Calculated properties

With DFT (PBEsol), we obtain for chalcopyrite BCuS₂ (+1.6% biaxial strain parallel to (100), zero out-of-plane strain) a calculated electronic band gap of 1.71 eV. In the lab, BCuS2 (I-42d) shows an optical gap of 3.61 eV (at an unstated temperature, by diffuse reflectance, on a powder).
With HISS, we obtain for hexagonal calcium iridate in P6₃22 a calculated electronic band gap of 0.00 eV. When CaIrO3 (post-perovskite, Cmcm) is measured, the band gap is 0.34 eV (resistivity).